First-principles data

1. Mn₄MoTi in F4̄3m, #216, (001) in-plane biaxial strain of +0.8%: DFT (r2SCAN) strain energy Es 1.067 meV/atom, average in-plane stress (tensile positive) 1.758 GPa
2. BiScMg₂O₆ in R3, #146: HSEsol me* 0.55 m0
3. Hg3Zn5S6Se2 in P3m1: PET-MAD-S 1.6 (machine-learned potential) heat of formation -0.66 eV/atom
4. FeY₂BaO₆ in R3̄, #148: rSCAN net magnetization 0.40 μB per atom
5. Ti₆C₅O in C2/m, #12: LAK (remark: doubtful: it includes the strain energy of another functional's geometry) heat of formation -1.30 eV/atom
6. SrSbS₄ in P1̄, #2, (001) in-plane biaxial strain of -1.5%: MACE-MPA-0 (machine-learned potential) cell volume per atom 26.4 Å³ per atom
7. chrysene (C₁₈H₁₂), external pressure of 1.5 GPa: SCAN+rVV10 calculated direct band gap 2.562 eV; vs lab value: C18H12 (C2/c) at ambient pressure: optical gap 3.3 eV (20 K, transmission EELS)
8. Kr in Fm3̄m, #225, +3% (111) biaxial strain, out-of-plane dimension fixed: SCAN (remark: doubtful) mh* (harmonic average over directions) 3.042 m0
9. Sr₂SiPtO₆ in I4/m, #87: SevenNet-l3i5+D3(BJ) (machine-learned potential) C44 30.32 GPa, Poisson's ratio νH in the Hill approximation 0.374, polycrystalline longitudinal elastic wave velocity vl 5.864 km/s, polycrystalline shear wave velocity 2.630 km/s, Debye temperature derived from elastic moduli 393.9 K
10. Ca3Sc3Sn2TaO14 in P321, at 12 GPa: DFT (r2SCAN) calculated Eg 3.71 eV
11. C₄H₁₂I₄N₂ in P1̄, #2, external pressure of 6 GPa: DFT-PBEsol (remark: without LO-TO splitting) highest-frequency Γ mode without LO–TO splitting 3055 cm-1
12. Ti₂Sr₂O₅ in P4/mmm, #123: DFT-PBEsol cell volume per atom 12.8 Å³ per atom